Computed values

formula, symmetry, system, measured, method, remark, result
(11-20) AuInSeTe surface, R3m, 9.1 Å slab, -, PBEsol+D3(BJ), -, IP 5.25 eV
(0001) Mo3Sn surface, P63/mmc, 4.7 Å slab, -, PBE, doubtful: it includes the strain energy of another functional's geometry, surface formation energy 1.37 J/m²
(11-20) MgHg4S5 surface, R3m, 6.3 Å slab, -, PBE, -, E_vac − E_CBM 4.54 eV
GeBi2S2Te2, -, nanosheet, -, PBE, doubtful, IP 5.23 eV
Pt5NiSi3, Amm2, -, -, PBE, doubtful: it includes the strain energy of another functional's geometry, formation energy from the elements -0.57 eV atom⁻¹
ScInN2, P-3m1, "neutral vacant nitrogen site (Va_N) (next to 6 Sc), pure-element reservoirs, 36-atom supercell", -, revPBE, doubtful: it includes the strain energy of another functional's geometry, formation energy 3.89 eV
LiMgPdHg, F-43m, "substitutional gold on the mercury site (Au_Hg), 1 out of 8", -, PBE, -, density of electronic states g(E) within roughly 0.4 eV on either side of the Fermi level 0.342 states/eV per atom
La3YO6, P3m1, "neutral O vacancy (site 3 of 6), 30-atom cell, from the pure elements", -, LDA, doubtful: it includes the strain energy of another functional's geometry, formation energy 6.38 eV
(010) SiO2 surface, Cc, 4.4 Å slab, SiO2 (phase not stated): mean surface energy 0.287 J/m², Vashishta (force field), -, surface formation energy 0.34 J/m²
(0001) rh-In2O3 surface, -, 7.4 Å slab, -, rev-vdW-DF2, doubtful: it includes the strain energy of another functional's geometry, surface formation energy 1.24 J/m²
Au, Fm-3m, -, -, PBEsol+D3(BJ), -, density of electronic states g(E) within roughly 0.2 eV on either side of the Fermi level 0.281 states/eV per atom; Fermi-surface average of v_F 13.48 10⁵ m/s
SnGe, R-3m, "(0001) surface, 21.5 Å film, hydrogen-capped", -, PBE, -, γ (relative to bulk and molecular H2) 0.424 J/m²
MnSb, P63/mmc, "substitutional chromium on the manganese site (Cr_Mn), 1 out of 16", -, PET-OMat-S (machine-learned potential), -, ΔE_sub 0.30 eV
CsNiCl3, P63/mmc, "substitutional copper on the nickel site (Cu_Ni), dopant: Cu, 12.5%", -, PBEsol, -, largest single-site spin moment (m_max) 1.451 μB
CuAl2S4, R3m, "nanosheet, thickness 1 layer", -, PBE+D3(BJ), -, calculated band gap E_g 0.00 eV
fluorite-type CoSi2, Fm-3m, -, -, AM05, -, density of electronic states g(E) within roughly 0.4 eV on either side of the Fermi level 0.352 states/eV per atom
(001) Ni3Sn4 surface, C2/m, 15.0 Å slab, -, PET-OMat-S (machine-learned potential), -, surface formation energy 0.85 J/m²
(100) ZrTiO4 surface, I-4m2, 5.8 Å slab, "bulk ZrTiO4 (alloy, Pbcn): band gap 3.65 eV (diffuse reflectance at room temperature)", HSE03, -, calculated band gap E_g 3.91 eV
Ti6GaAl5, C2/m, "(001) surface, 5.9 Å film", -, PW91, -, work function 3.77 eV
Li2GeSe2S, Cc, -, -, r2SCAN, doubtful: it includes the strain energy of another functional's geometry, formation energy from the elements -0.93 eV atom⁻¹
CrSiTe3, -, "Ag substituting for Cr in a sheet, 1 in 6", -, r2SCAN, -, work function 5.19 eV
Ni2GaAs, Pmn21, "(100) surface, 6.9 Å film", -, PBEsol, -, work function 4.75 eV
α-Ti, P63/mmc, -, density 4.51 g/cm³ (hex), PBE, -, mass per unit volume 4.596 g/cc; mean nearest-neighbour distance 2.873 Å; average distance d_avg from Ti to the 12 nearest atoms 2.903 Å
NbCo2Al, P4/mmm, -, -, PET-OMat-S (machine-learned potential), -, compression modulus 185 GPa